hexagonal C2 Sc1 V1 in P-6m2 / PBEsol / phonon-limited resistivity at 300 K: 14.3 μΩ cm
tetragonal Ga1 Li1 in P4/mmm / r2SCAN / phonon-limited resistivity at 300 K: 9.6 μΩ cm
VMoP2 in P-6m2 / r2SCAN / phonon-limited resistivity at 300 K: 17.9 μΩ cm
PtBi2 in Fm-3m / r2SCAN / phonon-limited resistivity at 300 K: 11.8 μΩ cm; vs measured: PtBi2 (Pa-3): resistivity 40 μΩ cm (single crystal, 300 K, dc transport in the)
AcNiSi3 in I4mm / r2SCAN / phonon-limited resistivity at 300 K: 14.1 μΩ cm
orthorhombic Al3 Ir4 Mg1 in Cmmm / r2SCAN / phonon-limited resistivity at 300 K: 1.6 μΩ cm
LiAl2 in I4/mmm / PBEsol / phonon-limited resistivity at 300 K: 7.4 μΩ cm
tetragonal Al2 Ga1 Lu1 in P4/mmm / r2SCAN / phonon-limited resistivity at 300 K: 9.3 μΩ cm
Sr2As in I4/mmm / PBEsol / phonon-limited resistivity at 300 K: 80.7 μΩ cm
tetragonal B1 C2 Sc2 in I4/mmm / PBEsol / phonon-limited resistivity at 300 K: 17.8 μΩ cm
hexagonal Ca1 Mg1 Si2 Zn2 in P-6m2 / r2SCAN / phonon-limited resistivity at 300 K: 58.7 μΩ cm
tetragonal As1 Hf1 Li1 Si1 in P4/nmm / r2SCAN / phonon-limited resistivity at 300 K: 16.4 μΩ cm
Ir2BeAl in Fm-3m / r2SCAN / phonon-limited resistivity at 300 K: 2.4 μΩ cm
beta-MgAgSb / PBEsol / phonon-limited resistivity at 300 K: 52.0 μΩ cm
rhombohedral F1 La2 N1 in R-3m / PBEsol / phonon-limited resistivity at 300 K: 20.8 μΩ cm
Zr2CS in R-3m / PBEsol / phonon-limited resistivity at 300 K: 29.4 μΩ cm; vs measured: Zr2CS (211 MAX phase, hexagonal, P63/mmc): resistivity 176 μΩ cm (ceramic, 99.2% dense, 293.15 K, four-probe)
tetragonal Ca1 Cs1 H4 Pd2 in P4/mmm / r2SCAN / phonon-limited resistivity at 300 K: 7.1 μΩ cm
orthorhombic Ru1 Th1 in Cmcm / PBEsol / phonon-limited resistivity at 300 K: 23.3 μΩ cm
Pt2In3 in P-3m1 / PBEsol / phonon-limited resistivity at 300 K: 9.9 μΩ cm
tetragonal Au4 Ca1 Mg2 in I4/mmm / PBEsol / phonon-limited resistivity at 300 K: 10.0 μΩ cm
Li2Ag5In in P4/mmm / PBEsol / phonon-limited resistivity at 300 K: 5.1 μΩ cm
cubic As1 Rh2 in Fm-3m / r2SCAN / phonon-limited resistivity at 300 K: 4.5 μΩ cm
fluorite-type CoSi2 / r2SCAN / phonon-limited resistivity at 300 K: 9.0 μΩ cm; vs measured: resistivity 15 μΩ cm (fluorite, 298 K, approximate)
tetragonal Ga1 Li1 Pt2 in I4/mmm / PBEsol / phonon-limited resistivity at 300 K: 3.7 μΩ cm